Simulation summary

potassium hexabromoselenate (space group Fm3̄m), -1% strain applied along the [110] axis
functional: DFT-LDA
remark: doubtful
hole mass (harmonic mean over directions): 0.812 m_e

Mg₂InPO₂ (space group I4/mmm)
functional: DFT-LDA
remark: doubtful: it includes the strain energy of another functional's geometry
energy of formation: -1.61 eV per atom

SnCd₂SeTe₂ (space group Imm2)
functional: SevenNet-0 (machine-learned potential)
bulk modulus: 44 GPa

HgS (space group P3121)
functional: SevenNet-l3i5 (machine-learned potential)
energy of formation: 0.03 eV per atom
measured: formation enthalpy = -58.2 kJ/mol (298 K, red form)

hcp cadmium (space group P6₃/mmc)
functional: DFT (PBEsol)
volume: 20.9 Å³ per atom
measured: volume = 21.59 Å³/atom (diffraction)

YInAlN3 (space group Imm2)
functional: MACE-MPA-0 (machine-learned potential)
energy of formation: -0.76 eV per atom

CdZn₅S₄Se₂ (space group P3m1)
functional: DFT (PBE)
lowest optical phonon at the zone centre (negative if imaginary): 33.97 cm⁻¹

1T-platinum diselenide
functional: vdW-DF-cx
volume: 20.8 Å³ per atom
measured: volume = 20.18 Å³/atom (diffraction)

YbGeP₂ (space group P3m1), P = 4 GPa
functional: DFT (r2SCAN)
density of states within about 0.2 eV of the Fermi level: 0.422 states/eV per atom
mean Fermi velocity: 4.307 10⁵ m/s

Be₃Zn₃S₄Se₂ (space group Cm)
functional: DFT (PBE)
mean electron mass: 0.22 electron masses

In₂GaAlAs₄ (space group Pmm2)
functional: PBE+D4
volume: 25.5 Å³ per atom

CdMg₃O₄ (space group Cm)
functional: DFT (PBEsol)
mean distance from the Mg site to its 4 nearest neighbours: 1.989 Å

HfWTi₂O₈ (space group Pmmm), ε_biax = +0.8% in the (001) plane
functional: PET-OMat-S (machine-learned potential)
energy relative to the unstrained cell: 2.460 meV/atom
mean in-plane stress, positive in tension: 4.120 GPa

CsMoIn₂F₆ (space group Fm3̄m)
functional: DFT (PBEsol)
computed band gap: 0.00 eV

In₄YSc₃N₈ (space group P3m1), ε_biax = -1% in the (112̄0) plane
functional: DFT (r2SCAN)
strain normal to the (11-20) plane: 1.080 %

marcasite-type nickel diantimonide, ε_biax = +0.8% in the (010) plane
functional: PET-MAD-S 1.6 (machine-learned potential)
energy relative to the unstrained cell: 1.221 meV/atom
mean in-plane stress, positive in tension: 1.172 GPa

rock-salt VO (space group Fm-3m)
functional: LAK
remark: not the ground state; doubtful
volume: 9.4 Å³ per atom
measured: volume = 8.57 Å³/atom (diffraction)

Ga5AlN6 (space group Cm), +1.5% biaxial strain in the (001) plane
functional: GFN1-xTB (tight binding)
energy relative to the unstrained cell: 3.081 meV/atom
mean in-plane stress, positive in tension: 2.511 GPa

CdI2-type palladium ditelluride, ε_biax = +2.4% in the (0001) plane
functional: DFT (PBE)
lowest optical phonon at the zone centre (negative if imaginary): 68.21 cm⁻¹

permingeatite (Cu₃SbSe₄), shear strain of +3% between the [110] and [001] directions
functional: DFT (PBEsol)
density of states within about 0.2 eV of the Fermi level: 0.322 states/eV per atom

W₂MoS₅Se (space group Cm), -1% strain applied along the [010] axis
functional: PBE+D3(BJ)
hole mass (harmonic mean over directions): 0.702 m_e
energy relative to the unstrained cell: 1.331 meV/atom
uniaxial stress, positive in tension: -2.309 GPa

CsCl-type ruthenium monosilicide, ε_biax = -1% in the (001) plane
functional: PET-OMat-S (machine-learned potential)
volume: 12.5 Å³ per atom

Zr2TiSnTe8 (space group P2/m)
functional: DFT (PBEsol)
density of states within about 0.4 eV of the Fermi level: 0.434 states/eV per atom

ReFe₃Ge₈ (space group C222)
functional: optB88-vdW
density of states within about 0.4 eV of the Fermi level: 0.502 states/eV per atom
spin polarisation near the Fermi level: -22.21 %
largest spin moment on one atom: 1.549 μB